Simulation summary

Task: estimate the a hybrid's calculation of manganese's light (HSE06 ΔSCF on r2SCAN+U's structure, scaled to measurement) result for magnesium tetrafluoroborate (R-3, No. 148).
Answer: energy of Mn²⁺'s emission 2.32 eV

Task: estimate the a hybrid's calculation of manganese's light (HSE06 ΔSCF on r2SCAN+U's structure, scaled to measurement) result for CdK2P2O7 (C2/c, No. 15).
Answer: energy of Mn²⁺'s emission 2.22 eV